Calculated properties

Within rev-vdW-DF2, orthorhombic SiS2 (remark: doubtful: it relaxed to a cell whose proportions differ from the given one's by over 8%) is found to have a volume of 24.1 Å³ per atom. When it is measured, the volume is 24.65 Å³/atom (diffraction).